r2SCAN meta-GGA predicts that the Sc-Mg-Cu compound Sc2MgCu3 in P4/mmm has a theoretical density of 5.13 g/cm3, a ΔE vs. competing phases of 32 meV per atom, an energy of cohesion of 3.77 eV/atom and a DOS at EF of 0.62 per eV per atom. evGW0 gives InZnAsTe in R3m a calculated band gap of 1.1 eV. r2SCAN meta-GGA predicts that the (20-21) face of La-Pd-Pt compound LaPd3Pt2 in P6/mmm has a workfunction of 4.2 eV. r2SCAN meta-GGA predicts that MnP4 (manganese phosphide) in C2/c (remark: the magnetic order is undecided) has a maximum local magnetic moment of 1.21 μB, a spontaneous magnetization of 0.00 T, an abs(P(EF)) of 0.00 % and an E(lowest non-FM order) − E(FM) of -4 meV per magnetic atom. r2SCAN meta-GGA predicts that Mg2CdTe3 (magnesium cadmium telluride) in Cc has a theoretical density of 4.39 g/cm3, a ΔE vs. competing phases of 2 meV per atom and an energy of cohesion of 2.78 eV/atom. the study of adsorption in HSE06+D4 (starting from r2SCAN's structures) gives the (01-12) face of delafossite RhCuO2 an energy of adsorption of CO from the D4-corrected HSE06 hybrid functional of -1.89 eV. r2SCAN meta-GGA gives the (10-10) face of C14 Laves phase Cu3Mg2Si a surface energy per unit area of 1.3 J m-2. r2SCAN meta-GGA gives EuC2 (europium carbide) in I4/mmm a maximum local magnetic moment of 6.57 μB, a spontaneous magnetization of 0.00 T, an abs(P(EF)) of 0.00 % and an E(lowest non-FM order) − E(FM) of -7 meV per magnetic atom. In the lab, it shows a saturation moment per atom of 2.333 μB (magnetization). RPBE gives Pt5S4 (platinum sulfide) in P21/c (remark: +2.37 eV on another face) a RPBE adsorption energy of O relative to that of CO of 2.596 eV. r2SCAN meta-GGA predicts that the (105) face of Mg5Au4Ge (magnesium gold germanide) in P4/mmm has a surface energy per unit area of 0.8 J m-2. a hydrogen-like model (on r2SCAN's band mass) gives the Cu interstitial in SrCa2O3 (strontium calcium oxide) in P-3m1 (remark: a hydrogen-like estimate) a donor depth below Ec of 0.03 eV. HSE06 with independent particles, at long wavelengths predicts that olivine-type Mg2GeS4 (wavelength: 589) has a static refractive index (HSE06, independent-particle approximation) of 2.22 and a long-wavelength birefringence in the independent-particle approximation with HSE06 bands of 0.100. r2SCAN meta-GGA gives the Fe-Pd-Au compound FePd2Au in P4/mmm a theoretical density of 12.80 g/cm3, a ΔE vs. competing phases of -20 meV per atom, an energy of cohesion of 4.23 eV/atom and a DOS at EF of 0.38 per eV per atom. band alignment in G0W0 (on r2SCAN's bands) predicts that the (10-10) surface of InAlN2 in P3m1 (remark: from the mean of two faces 2.1 eV apart) has a G0W0 ionization potential of the most stable surface of 6.14 eV and a G0W0 electron affinity of 3.78 eV. r2SCANh gives Sn7VO16 in Immm a theoretical density of 6.75 g/cm3 and a ΔE vs. competing phases of 14 meV per atom. RPA, on RPBE's structures gives the (001) face of ScCo2Si2 (scandium cobalt silicide) in I4/mmm a ΔE_ads of CO at the RPA level of -0.85 eV. r2SCAN+rVV10 predicts that beta-Ti4Bi2O11 has a mean atomic volume of 12 Å³ per atom. Experiment gives it a volume of 12.24 Å³/atom (diffraction). the study of a defect (r2SCAN, against HSE06's band edges) predicts that C substituting for S in Mg2ZnS3 (magnesium zinc sulfide) in Cc has an E_f(defect) at EF = (EV + EC)/2 for the most favorable chemical potentials of 4.40 eV. HSE06 hybrid DFT predicts that ordered Ba0.9375Sr0.0625Hf0.25Ti0.75O3 in R3m has a calculated SOC-corrected band gap of 4.27 eV, a theoretical density of 6.57 g/cm3 and a ΔE vs. competing phases of 3 meV per atom. DFT-LDA predicts that a neutral vacant Sc site in Sc-Pd-Al compound Sc2PdAl8 in P4/mmm (Sc-rich growth conditions) has a ΔEf of 2.3 eV. HSE06, as a correction to r2SCAN+rVV10 gives the (11-20) face of ordered Cd0.5Zn0.5Se0.5S0.5 in R3m an ionization energy I from DFT-HSE06 of 5.91 eV and a HSE06 electron affinity of the most stable surface of 4.20 eV. r2SCAN+rVV10 predicts that the (100) face of TlAg2GaTe4 (thallium silver gallium telluride) in I-4 (remark: perhaps lowered by a distortion) has a surface energy per unit area of 0.4 J m-2. the study of adsorption in HSE06+D4 (starting from r2SCAN's structures) predicts that the (-111) surface of CoNi7Si8 in P-1 has an energy of adsorption of hydrogen from D4-corrected HSE06 of -0.54 eV, an energy of adsorption of CO from the D4-corrected HSE06 hybrid functional of -1.61 eV and a hydrogen adsorption energy minus CO adsorption energy from HSE06 with the D4 dispersion correction of 1.07 eV. r2SCAN+rVV10 predicts that ordered Hg0.5Cd0.5Te0.5S0.5 in Pmc21 has a theoretical density of 6.60 g/cm3, a ΔE vs. competing phases of 86 meV per atom and an energy of cohesion of 2.28 eV/atom.